Simulation summary

hybrid DFT (HSE06) run on orthorhombic NiSi2Zr in Pmn21, no. 31 finished: cell volume per atom = 14.2 Å³/atom
DFT (PBEsol) run on tetragonal FeV in P4/nmm, no. 129 finished: magnetic moment = 0.71 μB per atom [experiment: FeV (Pm-3m): net moment 0.41 μB/atom (roughly)]
hybrid DFT (HSE06) run on Y3CoAl3Si2 in P-62m, +4.5% shear strain between [0001] and [1-100] finished: calculated energy gap = 0.00 eV
MACE-MPA-0 (machine-learned potential) run on tetragonal AuBaGeZn2 in I4mm, no. 107 finished: cell volume per atom = 22.7 Å³/atom
DFT (LDA) run on hexagonal GeMn in P6/mmm, no. 191 finished: magnetic moment = 0.76 μB per atom [experiment: GeMn (B20, P213): saturation moment per atom 0.95 μB (in a saturating field, 5 K, approximate; field-induced technical saturation above about 13 T, helimagnet, magnetization curves)]
DFT (PBEsol) run on orthorhombic As4K8Li3Na in Imm2, no. 44, in the K8NaLi3P4 lattice finished: effective mass of electrons = 0.14 m0
hybrid DFT (HSE06) run on cubic BaO3Ta in Pm-3m, no. 221 finished: DOS near E_F (about ±0.2 eV) = 0.203 states/eV per atom
hybrid DFT (HSE06) run on cubic NiZr3 in Pm-3n, no. 223 finished: calculated energy gap = 0.00 eV
DFT (PBEsol) run on tetragonal Al2NiPt in P4/mmm, no. 123 finished: enthalpy of formation = -0.81 eV/atom
rev-vdW-DF2 run on monoclinic MoS8Sn2Ti in P2/m, no. 10 finished: DOS near E_F (about ±0.4 eV) = 0.411 states/eV per atom
r2SCAN+SOC run on tetragonal MoPdVW in I4mm, no. 107 finished: DOS near E_F (about ±0.4 eV) = 0.670 states/eV per atom
PET-MAD-S 1.6 (machine-learned potential) run on monoclinic Ca3Ga4Si2 in C2/m, no. 12 finished: shear modulus (VRH average) = 43.61 GPa, E_VRH = 105.0 GPa, Poisson's ratio from the Hill-averaged bulk and shear moduli = 0.204, polycrystalline longitudinal sound velocity = 5.516 km s⁻¹, transverse acoustic velocity v_T in polycrystalline form = 3.365 km s⁻¹, Θ_D (elastic) = 396.0 K